First-principles data

Crystal	Symmetry	Case	measured	Functional	Result
tetragonal indium monotelluride	-	(100) biaxial strain, ε = -2.4%	unstrained InTe (I4/mcm): band gap = 0.22 eV (polycrystal, optical absorption)	DFT-HSE06	calculated E_g^dir 0.225 eV; E_strained − E_unstrained 6.315 meV per atom; mean in-plane stress σ_∥ (positive = tensile) -1.314 GPa
CsLaGe2O6	P4/mmm	-	-	SevenNet-0 (machine-learned potential)	isotropic shear modulus μ (Hill approximation) 88.85 GPa; E_Hill 220.9 GPa; C11 222.3 GPa; C12 103.3 GPa; C13 98.89 GPa; C33 243.2 GPa